DFT results

1. tetragonal ordered CdSe₀.₅Te₀.₅ in I-42d: SCAN+rVV10 calculated band gap 0.9 eV
2. MgZr in P-3m1: HSE06 hybrid DFT calculated band gap 0.0 eV
3. tetragonal Sc₂GaN₃ in I4/mmm, ε_biax = +1% in the (001) plane: WC calculated band gap 0.4 eV
4. rhombohedral Sn₃PtS₇Te in R3m: GW (G0W0 from r2SCAN) calculated band gap 1.1 eV
5. rhombohedral CdMn₂ZrO₆ in R3: N12-SX calculated band gap 2.0 eV
6. hexagonal TiCoSi in P-62m: SCAN calculated band gap 0.0 eV
7. triclinic AsF₄ in P1, under an applied pressure of 1.5 GPa: evGW0@r2SCAN calculated band gap 8.8 eV
8. cubic aluminum monoselenide in Fm-3m, same cell size and shape as InSe: DFT-LDA calculated band gap 0.0 eV
9. cubic ordered GaSb₀.₇₅P₀.₂₅ in P-43m: optB88-vdW calculated band gap 0.0 eV
10. rhombohedral ordered CaS₀.₅Se₀.₅ in R-3m, -0.75% strain applied along the [0001] axis: PBEsol+SOC calculated band gap 1.9 eV
11. Ga4Al2As5P in Cm: HSE06 hybrid DFT calculated band gap 1.9 eV
12. 2H-tungsten telluride in P6₃/mmc, -1% strain applied along the [0001] axis: HSE06 hybrid DFT calculated band gap 1.2 eV [experiment: WTe2 (Pmn21): band gap 0.07 eV (nanostructure, 1 layer, micro-focus laser ARPES at 30-40 K)]